Compound & Symmetry & expt. & Functional & Volume [Å³ per atom] \\
\hline
ordered Hf0.5Zr0.5O2 & Cmmm & - & r²SCAN & 13 \\
beta-tin Ge & - & Ge (Fd-3m): volume 22.63 Å³/atom (298 K, diffraction) & GFN1-xTB (tight binding) & 19 \\
ordered CdS0.75Se0.25 & Cm & - & PET-OMAD-S (machine-learned potential) & 26 \\
vacancy-ordered double perovskite Cl6Cs2Te & Fm-3m & volume 31.65 Å³/atom (diffraction) & PET-MAD-S 1.6+D3(BJ) (machine-learned potential) & 31 \\